Calculated properties

| compound | space group | system | method | remark | result | measured |
|---|---|---|---|---|---|---|
| InMo₃S₃ | P6₃/m, No. 176 | - | r2SCAN+rVV10 | - | formation energy per atom -0.61 eV per atom | - |
| ZrTiVMn3 | P63mc | (11-21) surface, no spin | DFT-PBEsol | - | surface energy γ 2.97 J m⁻² | - |
| AuGeP | R3m, No. 160 | - | r2SCAN+rVV10 | - | ρ 7.76 g/cm³; cohesive energy 3.90 eV per atom | - |
| (111)-oriented Cs₂AgInCl₆ double perovskite surface | Fm-3m, No. 225 | - | DFT-r2SCAN | - | surface energy γ 0.22 J m⁻² | - |
| InHfSbS5 | Cm | - | r2SCAN+rVV10 | - | ρ 4.88 g/cm³; decomposition energy (negative if stable) 82 meV/atom; cohesive energy 4.38 eV per atom | - |
| Ba₂HfReN₅ | Pnma, No. 62 | - | DFT-r2SCAN | - | static k value 30.1 | - |
| (110)-oriented Mn₉CoGe₄ surface | I222, No. 23 | - | DFT-r2SCAN | - | surface energy γ 1.28 J m⁻² | - |
| Nb₈V₃N₁₂ | P-31m, No. 162 | double counting: fixed, bands: pbesol, kelvin: 600 | PBEsol+DMFT at 600 K with a fixed double counting | - | magnetic-ion contribution to the states at the poorer edge of the DMFT gap (0 if there is no gap or a wide band sets it) 0.00 % | - |
| olivine MnFeSiO₄ | - | - | DFT-r2SCAN | - | magnetic moment 0.00 Bohr magnetons per atom | - |
| Y₃BiO₆ | Cmc2₁, No. 36 | - | r2SCAN+rVV10 | - | theoretical smallest direct band-gap energy Eg,dir 2.06 eV | - |
| YCo₂Cu₃ | Pmma, No. 51 | - | DFT-r2SCAN | - | ρ 7.69 g/cm³; decomposition energy (negative if stable) 149 meV/atom; cohesive energy 4.21 eV per atom; total DOS at the Fermi energy 0.60 per eV per atom | - |
| Pd₇RhSe₄S₄ | P-4, No. 81 | double counting: fixed, bands: pbesol, kelvin: 600 | PBEsol+DMFT at 600 K with a fixed double counting, paramagnetic | - | Eg (DMFT, paramagnetic) 0.0 eV; max. long-lived local moment mz (DMFT, PM phase) 0.81 μ_B; largest DMFT instantaneous on-site magnetic moment (z component) 1.32 μ_B | - |
| Y2ZnRuO6 | P21/c | - | DFT-r2SCAN | - | maximum on-site magnetic moment 1.10 μ_B; spontaneous magnetization 0.00 T; ferromagnetic stabilization energy relative to the lowest competing magnetic order -22 meV per magnetic atom | - |
| Pd₅As₃ | P4/ncc, No. 130 | - | r2SCAN+rVV10 | - | ρ 9.98 g/cm³; decomposition energy (negative if stable) 123 meV/atom; cohesive energy 4.19 eV per atom; total DOS at the Fermi energy 0.43 per eV per atom | - |
| (111)-oriented HP3-SiS₂ surface | - | - | DFT-r2SCAN | - | surface energy γ 0.70 J m⁻² | - |
| (0001)-oriented CaAc₂AgAs₃ surface | R3m, No. 160 | - | r2SCAN+rVV10 | may be polar | surface energy γ 0.88 J m⁻² | - |
| MnP | P6₃/mmc, No. 194 | - | DFT-r2SCAN | - | B0 71 GPa | MnP (MnP-type orthorhombic, Pnma): bulk modulus 116 GPa (high-pressure diffraction) |
| (103)-oriented ScTi₄Mn₂ surface | I4/mmm, No. 139 | - | DFT-PBEsol | - | WF 3.81 eV | - |
| FeInGaAlO₆ | P3m1, No. 156 | - | r2SCAN+U | - | magnetic moment 0.00 Bohr magnetons per atom | - |
| Fe₂CoIr₃ | Cmmm, No. 65 | - | DFT-r2SCAN | - | formation energy per atom -0.10 eV per atom | - |
| ordered CaTe₀.₂S₀.₈ | R-3m, No. 166 | - | the RPA on formation and cohesion (on r2SCAN's orbitals) | - | random-phase-approximation (RPA) formation energy -2.31 eV per atom; RPA cohesive energy 4.40 eV per atom | - |
| YCrNbO₆ | Pna2₁, No. 33 | - | r2SCAN+U | - | atomic volume 11.5 A^3/atom | - |
| Bi₂Sn₂O₅ | P-4m2, No. 115 | - | r2SCAN+rVV10 | - | formation energy per atom -1.27 eV per atom | - |
| Ba₂V₃MoO₄F₁₇ | P1, No. 1 | - | DFT-HSE06 | - | formation energy per atom -3.03 eV per atom | - |
| V₃O₄ | I4₁32, No. 214 | - | DFT-r2SCAN | - | formation energy per atom -2.50 eV per atom | - |
| MnCuAl₂ | P4/mmm, No. 123 | - | DFT-r2SCAN | - | ρ 5.35 g/cm³; decomposition energy (negative if stable) 6 meV/atom; total DOS at the Fermi energy 0.35 per eV per atom | - |
| Al₂S₃ | Cc, No. 9 | - | DFT-r2SCAN | - | B0 36 GPa | - |
| Cr₅Si₃ | P6₃/mcm, No. 193 | - | DFT-PBEsol | - | maximum on-site magnetic moment 0.85 μ_B; spontaneous magnetization 0.00 T; modulus of the electron spin polarization P(EF) 0.00 %; ferromagnetic stabilization energy relative to the lowest competing magnetic order -7 meV per magnetic atom | - |
| Y₂Ti₂Si₃ | Pnma, No. 62 | - | DFT-r2SCAN | - | formation energy per atom -0.81 eV per atom | - |
| La₂GaP | Cmcm, No. 63 | - | DFT-r2SCAN | - | B0 62 GPa | - |
| Na₂Ga₂Te₃ | R32, No. 155 | - | r2SCANh | - | theoretical VBM–CBM gap 2.18 eV | - |
| Bi2ZnTiO6 | R3 | - | DFT-r2SCAN | - | ρ 8.15 g/cm³; decomposition energy (negative if stable) 31 meV/atom; cohesive energy 4.74 eV per atom | - |